DFT results

With PBEsol, we obtain for FeNi2O3 [P-3m1] (+0.8% biaxial strain in the (10-10) plane) (remark: not the ground state) an average volume per atom of 9.1 Å³/atom.

With CHGNet 0.3.0 (machine-learned potential), we obtain for orthorhombic ordered Ge0.0625Si0.9375 [Amm2, #38] (+1.5% biaxial strain in the (010) plane) an average volume per atom of 21.0 Å³/atom.

Calculations on body-centered cubic elemental sodium (at 6 GPa) with r2SCAN+D3(BJ) yield an average volume per atom of 25.2 Å³/atom. When Na (Im-3m) at ambient pressure is measured, the volume is 39.49 Å³/atom (293 K, diffraction).

Calculations on zinc blende indium(III) antimonide (+2.4% uniaxial strain along [111]) with PBEsol yield an average volume per atom of 35.1 Å³/atom. As measured, unstrained InSb (F-43m) has a volume of 33.85 Å³/atom (diffraction).

Calculations on matlockite (PbFCl) [P4/nmm] with LAK yield an average volume per atom of 20.8 Å³/atom. As measured, PbFCl (P4/nmm) has a volume of 20.32 Å³/atom (diffraction).

With PBE, we obtain for tetragonal MnFe3 [P4/mmm, #123] (+2% biaxial strain in the (110) plane) an average volume per atom of 11.5 Å³/atom.

Calculations on monoclinic SrLaPd4As4 [C2/m, #12] with SevenNet-l3i5 (machine-learned potential) yield an average volume per atom of 20.2 Å³/atom.

Calculations on orthorhombic LiNi3Cu3Sn [Amm2, #38] with PBEsol yield an average volume per atom of 12.1 Å³/atom.